compound & symmetry & case & method & mean atomic volume [Å3/atom] & experimental value \\
\hline
ordered Zn₂Sn₀.₅Si₀.₅O₄ & I-4 & - & DFT (PBEsol) & 12.3 & - \\
WC-type niobium nitride & - & - & RPBE & 11.1 & volume = 10.44 Å³/atom (diffraction) \\
As₃Ga₃N₄Sb₂ & P3m1 & under 2 GPa & rVV10 & 17.3 & - \\
Ga₂AlPAs₂ & I-4m2 & - & PET-OMAD-S (machine-learned potential) & 21.9 & - \\
SbGaSe₂Te & Cm & biaxially strained by +1% in the (100) plane & PBE+D3(BJ) & 25.5 & - \\
bismuth copper sulfide (BiCu₃S₃) & R-3 & biaxially strained by +0.8% in the (0001) plane & DFT (PBE) & 19.3 & unstrained BiCu3S3 (P212121): volume = 19.26 Å³/atom (diffraction) \\
Ge₃Br₂I₄ & P-3m1 & - & DFT-LDA & 31.3 & - \\
lanthanum bismuth scandium oxide (LaBiSc₂O₆) & P3m1 & under 7.5 GPa & DFT (PBE) & 13.2 & - \\